{"formula": "W2B", "sg": "I4/mcm", "case": "+4.5% uniaxial strain along [100]", "xc": "DFT-r2SCAN", "mean atomic volume [Å3/atom]": 12.5, "measured": "unstrained W2B (I4/mcm): volume = 12.26 Å³/atom (diffraction)"}
{"formula": "BeCd3O4", "sg": "I-42m", "xc": "r2SCAN+D3(BJ)", "orientationally averaged effective hole mass (harmonic average) [m0]": 1.514}
{"formula": "PtSnTiSe₆", "sg": "P312", "xc": "rVV10", "remark": "doubtful: it relaxed to a cell whose proportions differ from the given one's by over 8%", "lowest ω_opt(Γ) (< 0 if imaginary) [1/cm]": -63.76}
{"formula": "Zn₅Be₂S₅Te₂", "sg": "R3m", "xc": "DFT-HSE06", "theoretical electronic band gap [eV]": 1.25}
{"formula": "RbPBr₆", "sg": "C2/m", "xc": "HSE12", "mean atomic volume [Å3/atom]": 37.3}
{"formula": "ScYNaKTe₄", "sg": "P2/m", "xc": "PBEsol+D3(BJ)-ATM", "remark": "doubtful", "static εr": 17.2}
{"formula": "AuAgO2", "sg": "Pmna", "xc": "DFT-PBEsol", "density [g/cm^3]": 9.621, "average nearest-neighbor distance [Å]": 2.076, "lattice parameter a [Å]": 5.354, "unit-cell edge length b [Å]": 5.232, "c-axis lattice parameter [Å]": 4.151, "mean Au-site bond distance (CN = 4) [Å]": 2.004}
{"formula": "AlCuMg₄", "sg": "I422", "xc": "DFT-PBEsol", "DOS within ~0.2 eV of EF [states/eV per atom]": 0.394, "Drude plasma energy ħω_p averaged over directions [eV]": 6.478, "basal-plane Drude plasma energy ħω_p [eV]": 6.575, "unscreened plasma frequency along c [eV]": 6.277, "direction-averaged resistivity scaling figure of merit (ρ0λ) [10⁻¹⁶ Ω m²]": 10.53, "ab-plane ρ × λ [10⁻¹⁶ Ω m²]": 10.17}
{"formula": "Zn3S2Se", "sg": "I-4m2", "xc": "DFT-PBEsol", "theoretical minimum direct band gap [eV]": 1.709}
{"formula": "Cd₂CuMgSe₄", "sg": "I4̄2m", "xc": "DFT-HSE06", "mean atomic volume [Å3/atom]": 26.1}
{"formula": "Zn6TiO8", "sg": "Fm-3m", "xc": "DFT-r2SCAN", "remark": "without LO-TO splitting", "top zone-centre optical mode [1/cm]": 631}
{"formula": "Zn₅MgS₃Se₃", "sg": "P3m1", "case": "ε_biax = -1.2% in the (0001) plane", "xc": "DFT-r2SCAN", "remark": "without LO-TO splitting", "top zone-centre optical mode [1/cm]": 374}
{"formula": "SnAlPt", "sg": "F4̄3m", "xc": "DFT-PBEsol", "remark": "without LO-TO splitting", "top zone-centre optical mode [1/cm]": 223}
{"formula": "TiHfGe₄", "sg": "Amm2", "case": "ε_biax = -2.4% in the (001) plane", "xc": "DFT-r2SCAN", "remark": "without LO-TO splitting", "top zone-centre optical mode [1/cm]": 285}
{"formula": "Ba2Sr2O3", "sg": "Cmm2", "xc": "GW (G0W0@PBE)", "theoretical electronic band gap [eV]": 0.57}
{"formula": "Rh₃IrTi₄Sb₄", "sg": "P4̄3m", "xc": "DFT (LDA)", "electron effective mass [m0]": 0.63}